{"formula": "tetragonal MgZn₂O₃", "sg": "I4̄m2", "case": "-2.25% biaxial strain in the (110) plane", "xc": "LDA (VWN)", "calculated Eg^dir [eV]": 1.409, "experimental value": "MgZn2O3 (alloy, P63mc): band gap = 3.99 eV (film, optical transmission)"}
{"formula": "rhombohedral BaTiO₃", "case": "+1% uniaxial strain along [11-20]", "xc": "GLLB-SC", "calculated Eg^dir [eV]": 4.512, "experimental value": "unstrained BaTiO3 (P4mm): smallest direct gap = 3.05 eV (298 K, optical absorption)"}
{"formula": "K3F2Br", "sg": "Immm", "case": "+3% uniaxial strain along [100]", "xc": "DD-r2SCANH", "calculated Eg^dir [eV]": 8.428}
{"formula": "ferroelectric LiNbO₃", "case": "-1% biaxial strain in the (11-20) plane", "xc": "LDA", "calculated Eg^dir [eV]": 3.622, "experimental value": "unstrained LiNbO3 (R3c): smallest direct gap = 3.8 eV (single crystal, optical absorption)"}
{"formula": "rhombohedral SrCaZrPbO₆", "sg": "R3", "case": "-1.6% uniaxial strain along [1-100]", "xc": "GW (G0W0@PBEsol)", "calculated Eg^dir [eV]": 3.757}
{"formula": "monoclinic PdTeO₃", "sg": "P2₁/m", "case": "-1% biaxial strain in the (001) plane", "xc": "evGW0@r2SCAN", "calculated Eg^dir [eV]": 2.192}
{"formula": "bixbyite In2O3", "sg": "Ia-3", "case": "+3% biaxial strain in the (111) plane, other dimensions held", "xc": "r2SCAN+D3(BJ)", "calculated Eg^dir [eV]": 1.323, "experimental value": "unstrained In2O3 (Ia-3): band gap = 2.95 eV (ceramic, diffuse reflectance)"}
{"formula": "orthorhombic HfO₂", "sg": "Pbcn", "case": "on the lattice of TiO2", "xc": "GLLB-SC", "calculated Eg^dir [eV]": 7.784, "experimental value": "unstrained HfO2 (phase not stated): smallest direct gap = 5.9 eV"}
{"formula": "orthorhombic CaO₂", "sg": "Immm", "case": "at 5 GPa", "xc": "GLLB-SC", "calculated Eg^dir [eV]": 4.714}
{"formula": "Au2ZnSiS4", "sg": "Pmn21", "xc": "r2SCAN0", "calculated Eg^dir [eV]": 3.564}
{"formula": "trigonal Zr₂SnPtS₈", "sg": "P3m1", "case": "on the lattice of Zr2SnPtSe8", "xc": "HSE12", "calculated Eg^dir [eV]": 2.195}
{"formula": "tetragonal SrSe₃", "sg": "P4̄2₁m", "case": "on the lattice of SrS3", "xc": "evGW0@r2SCAN", "calculated Eg^dir [eV]": 2.332}
{"formula": "rhombohedral ordered CdS₀.₂₅Se₀.₇₅", "sg": "R3m", "case": "+2% biaxial strain in the (0001) plane, other dimensions held", "xc": "TASK", "calculated Eg^dir [eV]": 1.957}
{"formula": "cubic ordered Cs₀.₇₅Na₀.₂₅Au", "sg": "Pm3̄m", "xc": "r2SCAN", "calculated Eg^dir [eV]": 1.065}
{"formula": "tetragonal SrWS₄", "sg": "I4₁/a", "case": "on the lattice of CaWS4", "xc": "PBE0+SOC", "calculated Eg^dir [eV]": 2.676}
{"formula": "rhombohedral ScI₃", "sg": "R3̄", "case": "+3% biaxial strain in the (0001) plane, other dimensions held", "xc": "HSE06+D3", "calculated Eg^dir [eV]": 3.482, "energy difference ΔE with respect to the unstrained lattice [meV/atom]": 7.605, "average in-plane normal stress (+ tensile, − compressive) [GPa]": 0.992}
{"formula": "tetragonal ordered Ge₀.₂₅Si₀.₇₅", "sg": "P4̄m2", "case": "+1.5% shear strain between [100] and [001]", "xc": "SCAN", "calculated Eg^dir [eV]": 0.828}
{"formula": "gamma-Si₃N₄", "xc": "GFN1-xTB (tight binding)", "calculated Eg^dir [eV]": 4.548, "experimental value": "band gap = 5.05 eV"}
{"formula": "Ca2SbF", "sg": "Pmmn", "xc": "HSE06", "calculated Eg^dir [eV]": 1.594}
{"formula": "MgZn5O6", "sg": "P3m1", "xc": "PBEsol+U", "calculated Eg^dir [eV]": 2.081}
{"formula": "rhombohedral InSbO₃", "sg": "R3m", "xc": "PBE0", "calculated Eg^dir [eV]": 5.671}
{"formula": "tetragonal CsKRb₂Li₄Te₄", "sg": "I4mm", "case": "-0.75% biaxial strain in the (001) plane", "xc": "mBJ", "calculated Eg^dir [eV]": 3.744}
{"formula": "zincblende BeS", "sg": "F4̄3m", "case": "+3% biaxial strain in the (001) plane, other dimensions held", "xc": "r2SCAN", "calculated Eg^dir [eV]": 5.941}
{"formula": "monoclinic BeCdSn₂SbAs₃", "sg": "Cm", "case": "-2.4% biaxial strain in the (001) plane", "xc": "HSE06", "remark": "doubtful: the gap is so narrow that the bands may be crossed or inverted", "calculated Eg^dir [eV]": 0.410}
{"formula": "RbLi2TeF", "sg": "P4/mmm", "xc": "HSE06", "calculated Eg^dir [eV]": 2.435}
{"formula": "cubic AlN", "sg": "F4̄3m", "case": "+4.5% uniaxial strain along [001]", "xc": "HSE06", "calculated Eg^dir [eV]": 5.313, "experimental value": "AlN (F-43m): smallest direct gap = 5.93 eV (film, spectroscopic ellipsometry)"}
{"formula": "trigonal HgZn₃Se₂Te₂", "sg": "P3m1", "xc": "HSE06", "calculated Eg^dir [eV]": 0.454}
{"formula": "orthorhombic Cd₂SnO₄", "xc": "PBEsol+D3", "calculated Eg^dir [eV]": 0.416}
{"formula": "RbAg3Te2", "sg": "P-3m1", "xc": "DD-RSH-CAM", "calculated Eg^dir [eV]": 3.442}
{"formula": "tetragonal Ba₃Lu₂S₆", "sg": "I4/mmm", "xc": "HSE06", "calculated Eg^dir [eV]": 2.439}
{"formula": "BaHSI", "sg": "P63mc", "xc": "DD-r2SCANH", "calculated Eg^dir [eV]": 6.288}
{"formula": "monoclinic CaY₂F₈", "sg": "C2/m", "xc": "HSE06", "calculated Eg^dir [eV]": 9.305}